When PrCr4Fe6Si2 [C2/m] is calculated with PBE, the atomic volume is 13.1 Å^3/atom.

When MnPt2CoB2 [Cm] (biaxially strained by +2.4% in the (001) plane) is calculated with PBEsol, the atomic volume is 10.8 Å^3/atom.

We ran PBE on Ga2AlAs3 [I-4m2] (uniaxial [110] strain of +3%) and found that its atomic volume is 24.0 Å^3/atom.

When PtNi7Ge2Si6 [Pm] (+2.4% biaxial strain in the (010) plane) is calculated with PBEsol, the atomic volume is 12.7 Å^3/atom.

We ran PBEsol on C40 niobium disilicide (uniaxial [1-100] strain of +3%) and found that its atomic volume is 14.7 Å^3/atom. Experimentally, unstrained NbSi2 (P6222) has a volume of 14.60 Å³/atom (diffraction).

When Sr2Cu2SiGe [Pmm2] is calculated with PBEsol, the atomic volume is 22.5 Å^3/atom.

We ran r2SCAN+rVV10 on Re2WMoTe8 [Pm] and found that its atomic volume is 26.0 Å^3/atom.

When CsCl-type PdAl is calculated with PET-OMAD-S (machine-learned potential), the atomic volume is 14.1 Å^3/atom.

When lithium phosphide [Fm-3m] is calculated with PW91, the atomic volume is 13.5 Å^3/atom. In the lab, Li3P (P63/mmc) shows a volume of 14.63 Å³/atom (167 K, diffraction).

When WMo2 [P-3m1] (uniaxial [0001] strain of +2.4%) is calculated with r2SCAN, the atomic volume is 15.9 Å^3/atom.

When InAlO3 [P63/mmc] (at p = 3 GPa) is calculated with PBEsol, the atomic volume is 10.8 Å^3/atom.

When CoNi3Si8 [Cmmm] is calculated with r2SCAN, the atomic volume is 12.8 Å^3/atom.

We ran PBEsol on Zr5CN4 [C2/m] (biaxially strained by +2% in the (100) plane) and found that its atomic volume is 12.3 Å^3/atom.

When Pb2SeTe [P3m1] is calculated with MACE-MPA-0 (machine-learned potential), the atomic volume is 41.4 Å^3/atom.

When VTa2C3 [P-3m1] is calculated with r2SCAN, the atomic volume is 10.5 Å^3/atom.

When AlSbP2Cl2 [P2/m] is calculated with PBE, the atomic volume is 23.1 Å^3/atom.

We ran EAM (force field) on Co3Pd [Pmm2] and found that its atomic volume is 12.2 Å^3/atom.

We ran r2SCAN on CsGaO2 [Fd-3m] and found that its atomic volume is 18.7 Å^3/atom.

We ran r2SCAN on brannerite-type zinc metavanadate (uniaxial [010] strain of -3.6%) and found that its atomic volume is 11.2 Å^3/atom. When unstrained ZnV2O6 (C2) is measured, the volume is 11.07 Å³/atom (diffraction).

We ran optB88-vdW on Ag3Na5O4 [I4/mmm] and found that its atomic volume is 16.0 Å^3/atom.

We ran PBE on VFeCoGe [F-43m] and found that its atomic volume is 11.9 Å^3/atom.

We ran rVV10 on AlB3N4 [Imm2] (at p = 2 GPa) and found that its atomic volume is 9.8 Å^3/atom.

We ran PBE on GaAlNP [P3m1] (biaxially strained by -2% in the (0001) plane) and found that its atomic volume is 15.0 Å^3/atom.

When beta-brass (CuZn) is calculated with PBEsol, the atomic volume is 12.4 Å^3/atom. When CuZn (Pm-3m) is measured, the volume is 12.77 Å³/atom (diffraction).

When Si5Ge3Sn2 [R3m] (+2.4% uniaxial strain along [0001]) is calculated with GFN1-xTB (tight binding), the atomic volume is 24.9 Å^3/atom.

We ran SevenNet-0 (machine-learned potential) on Ga2AsSb [P3m1] and found that its atomic volume is 26.8 Å^3/atom.

When Sn4S7Te [P3m1] (-1.5% biaxial strain in the (0001) plane) is calculated with r2SCAN+D3(BJ), the atomic volume is 23.6 Å^3/atom.

We ran r2SCAN on PbSi5N8 [R-3m] (biaxially strained by +1.5% in the (0001) plane) and found that its atomic volume is 9.6 Å^3/atom.

We ran PBEsol+U on MnSe [R-3m] and found that its atomic volume is 20.0 Å^3/atom. When MnSe (P63mc) is measured, the volume is 24.70 Å³/atom (diffraction).

When Cs2TiBr3I3 [R3m] is calculated with WC, the atomic volume is 37.1 Å^3/atom.

When Ti4WC2N3 [R3m] is calculated with r2SCAN, the atomic volume is 9.9 Å^3/atom.

We ran LAK on Al2PAs [R3m] (at p = 8 GPa) and found that its atomic volume is 20.3 Å^3/atom.